Computed values

* HgCu2GeS2Te2 (C2), (010) plane strained biaxially by +2%: HISS mean atomic volume 24 Å3/atom
* Al2MoNaF6 (Fm-3m): SevenNet-0 (machine-learned potential) (remark: without LO-TO splitting) maximum zone-center phonon frequency (no LO-TO splitting) 527 1/cm
* LuHTeSe (Pm): HSE06+D3 mean atomic volume 26 Å3/atom
* Mg2Zn2S3Te (Amm2), at 4 GPa: HSE computed electronic band gap 2.1 eV
* MgCu2SiTe4 (I-42m): HSE (remark: doubtful: it includes the strain energy of another functional's geometry) ΔE_f -0.4 eV per atom
* Ni5Cr (Cmmm): HISS computed electronic band gap 0.0 eV
* AuCuCs2O4 (Amm2): GGA-PBEsol (remark: doubtful) m_e* 2.13 m_e
* Mg3N2 (P63/mmc), -0.75% biaxial strain in the (0001) plane: r²SCAN lowest q = 0 optical phonon frequency ν_opt (minus sign if imaginary) 142.5 1/cm
* stannite ZnCu2GeTe4: HSE computed electronic band gap 0.5 eV
* AlIrFeHf (F-43m), lattice parameters set to HfFeIrIn values: LDA total magnetic moment per atom 0.0 Bohr magnetons per atom
* chalcostibite CuSbS2: HSE a-axis length 6.066 Å, b-axis lattice constant 3.806 Å, c 14.58 Å, density 4.921 g/cm^3, ⟨d_NN⟩ 2.350 Å, smallest first-neighbour distance of sulfur 2.318 Å; vs expt.: a = 6.016, b = 3.797, c = 14.499 Å (powder XRD, on the paper's own axes), density = 4.95 g/cm³ (chalcostibite)
* Al2Ga2N3P (P3m1), +2.4% uniaxial deformation along [1-100]: r²SCAN mean atomic volume 13 Å3/atom